Calculated properties

Formula & Symmetry & Case & experiment & Theory & Result \\
\hline
tetragonal Ca$_3$MgCuAg & #139 & - & - & DFT (PBEsol) & longitudinal speed of sound in a polycrystal 4.019 km/s; transverse speed of sound in a polycrystal 2.160 km/s; elastic Debye temperature 244.7 K \\
cubic Nb$_6$IrAl & #200 & at the lattice parameters of W$_6$IrAl & - & DFT (PBEsol) & resistivity at 300 K 54.8 μΩ cm \\
monoclinic CsRb$_2$NbSe$_3$Te & #8 & - & - & r2SCAN meta-GGA & formation energy -1.26 eV per atom \\
rhombohedral Pb$_2$SnBr$_6$ & #166 & at 3 GPa & - & rVV10 & volume 31.6 Å³ per atom \\
Na4Li2PSb & Amm2 & - & - & DFT (PBEsol) & transverse speed of sound in a polycrystal 2.448 km/s; elastic Debye temperature 282.1 K \\
monoclinic ordered K$_{1.5}$Na$_{0.5}$N$_2$F & #8 & - & - & PET-MAD-S 1.6 (machine-learned potential) & lowest optical phonon at the zone centre (negative if imaginary) 78.25 cm⁻¹ \\
trigonal ordered In$_{0.5}$Al$_{0.5}$N & #156 & biaxially strained by +0.5% in the (11$\bar{2}$0) plane & - & PBEsol on HSE06 bands + spin-orbit coupling & electron mobility at 300 K (mean over directions) 1025 cm²/(V s); electron mobility at 300 K (in the strained plane, on average) 1034 cm²/(V s); electron mobility at 300 K (normal to the strained plane) 1008 cm²/(V s); hole mobility at 300 K (mean over directions) 45.08 cm²/(V s); hole mobility at 300 K (in the strained plane, on average) 27.34 cm²/(V s); hole mobility at 300 K (normal to the strained plane) 80.55 cm²/(V s) \\
LiZrIrPb & F-43m & on the lattice of LiZrIrSn & - & MS2 & calculated band gap 1.64 eV \\
MgZnO2 & P4/nmm & - & MgZnO2 (alloy, P63mc): band gap 4.5 eV (film) & DFT-LDA & calculated smallest direct gap 3.367 eV \\
orthorhombic gallium tantalate (GaTaO$_4$) & #65 & uniaxial [010] strain of +1% & unstrained GaTaO4 (P2/c): band gap 4.61 eV (powder, diffuse reflectance) & r2SCAN meta-GGA & calculated band gap 2.49 eV \\
trigonal ordered Ga$_{0.5}$Al$_{0.5}$P & #156 & +2.4% shear deformation between [1$\bar{1}$00] and [0001] & - & DFT (PBEsol) & lowest optical phonon at the zone centre (negative if imaginary) 86.17 cm⁻¹; mean lattice thermal conductivity at 300 K 48.48 W/(m K); lattice thermal conductivity across the c axis at 300 K 52.24 W/(m K); lattice thermal conductivity along the c axis at 300 K 40.96 W/(m K); mean lattice thermal conductivity at 300 K with a single isotope of each element 49.56 W/(m K) \\
L12 Ni$_3$Ge & #221 & - & - & r2SCAN meta-GGA & lowest optical phonon at the zone centre (negative if imaginary) 170.2 cm⁻¹ \\